PBEsol predicts that Al$_{3}$Co$_{2}$ in P-3m1, trigonal has a volume of 13.3 Å3/atom. PBEsol gives BeHg$_{2}$O$_{3}$ in Imm2, orthorhombic a volume of 12.8 Å3/atom. r2SCAN+SOC gives CSi$_{8}$Sn in R3m, rhombohedral a volume of 19.4 Å3/atom. PET-OMAD-S+D3(BJ) (machine-learned potential) predicts that platinum ditelluride in Fd-3m, cubic has a volume of 25.1 Å3/atom. As measured, PtTe2 (P-3m1) has a volume of 24.43 Å³/atom (diffraction). BEEF-vdW gives InSSiTe$_{2}$ in C2, monoclinic a volume of 30.9 Å3/atom. SCAN predicts that AlCuPt$_{2}$ in I4/mmm, tetragonal has a volume of 13.3 Å3/atom. r²SCAN predicts that Ru2PtIn in I4/mmm has a volume of 15.4 Å3/atom. LDA predicts that AsBi$_{3}$Se$_{6}$ in R3m, rhombohedral (ε$_{biax}$ = +2% in the (0001) plane) has a volume of 26.2 Å3/atom. r²SCAN predicts that GaK$_{3}$O$_{8}$P$_{2}$ in C2/m, monoclinic has a volume of 13.1 Å3/atom. HSE06 gives Al$_{5}$As$_{3}$P$_{2}$ in R3m, rhombohedral a volume of 21.9 Å3/atom. MACE-MPA-0 (machine-learned potential) gives Ba$_{2}$GaO$_{6}$Ru in Fm-3m, cubic (remark: not the ground state) a volume of 13.2 Å3/atom. r²SCAN predicts that C$_{4}$Hf$_{3}$Mg in Pm-3m, cubic has a volume of 12.4 Å3/atom. LDA predicts that Mg4AsPN6 in Cm has a volume of 11.2 Å3/atom. optPBE-vdW gives RhTi$_{2}$Zn in Fm-3m, cubic a volume of 15.4 Å3/atom. rVV10 predicts that CdSeSnTe in P3m1, trigonal has a volume of 33.8 Å3/atom. LDA predicts that CoGe$_{4}$Ni in R-3m, rhombohedral (P = 2.5 GPa) has a volume of 14.1 Å3/atom. PBEsol predicts that Ag$_{2}$CdPbTe$_{4}$ in I-42m, tetragonal has a volume of 33.6 Å3/atom. r²SCAN gives BiHfRh in F-43m, cubic a volume of 21.6 Å3/atom. AM05 predicts that CdO$_{3}$Sr$_{2}$ in I4/mmm, tetragonal (P = 4 GPa) has a volume of 15.1 Å3/atom. r2SCAN+SOC predicts that NbRu$_{3}$ in P6$_{3}$/mmc, hexagonal has a volume of 14.5 Å3/atom. mBEEF predicts that AgLaMgSi$_{2}$ in I-4m2, tetragonal has a volume of 20.1 Å3/atom. HSE06 gives Si2GeO6 in Cm a volume of 8.6 Å3/atom. WC gives Cu$_{3}$Mg$_{2}$W in P4/mmm, tetragonal a volume of 14.3 Å3/atom. r2SCAN+SOC predicts that I$_{2}$RbTl in R3m, rhombohedral has a volume of 47.1 Å3/atom.